Calculated properties

GaAl3PSb3 [Cm] by PET-OMat-S (machine-learned potential) (remark: without LO-TO splitting) => highest phonon wavenumber at q = 0 (without LO–TO splitting) 393 cm-1
HfZrTiS6 [P3m1] by r²SCAN+D3(BJ) => elastic stiffness coefficient c13 8.55 GPa, elastic stiffness coefficient c33 39.96 GPa, elastic stiffness coefficient c44 11.24 GPa, polycrystalline Poisson's ratio ν (Hill average) 0.215
LaAgCuAl3 [P-6m2] by LAK (remark: doubtful: it includes the strain energy of another functional's geometry) => heat of formation -0.40 eV/atom
Cu2In [Fd-3m] by r2SCAN => lattice parameter along the a axis 7.056 angstrom, D_calc 9.148 g/cm^3, mean nearest-neighbour (NN) spacing 2.638 angstrom, closest interatomic contact involving copper 2.495 angstrom
NaLiIn2Se4 [I-4] by PBEsol => lowest optical phonon frequency at Γ (imaginary shown as negative) 49.72 cm-1, orientationally averaged electronic relative permittivity ε_r,∞ 5.683, mean long-wavelength refractive index 2.384, birefringence Δn (n_e − n_o) 0.090
Hf2V3Mn [R-3m] by MACE-MPA-0 (machine-learned potential) => B_0 162 GPa
L12 TaRh3 [Pm-3m], +2.4% uniaxial strain along [001] by r2SCAN => volume per atom 14.6 Å³/atom; vs lab value: unstrained TaRh3 (Pm-3m): volume 14.38 Å³/atom (diffraction)
NbRhNi2 [P4/mmm] by SevenNet-l3i5 (machine-learned potential) => G_VRH 60.41 GPa, E_Hill 166.6 GPa, elastic stiffness coefficient c11 309.1 GPa, elastic stiffness coefficient c12 205.4 GPa, elastic stiffness coefficient c13 192.6 GPa, elastic stiffness coefficient c33 270.9 GPa
Mg2In2Br5Cl [I4/mmm] by PBEsol => heat of formation -1.24 eV/atom
YLuO3 [Pnma], +4.5% (001) biaxial strain, out-of-plane dimension fixed by r2SCAN => E(ε) − E(0) 58.42 meV per atom, mean biaxial stress (tension positive) 13.87 GPa
RuIr4 [R-3m] by LDA => electronic density of states near the Fermi level (within about 0.2 eV) 0.887 states/eV per atom
NbRhCo2Ni2 [Imm2] by r2SCAN => calculated energy gap 0.00 eV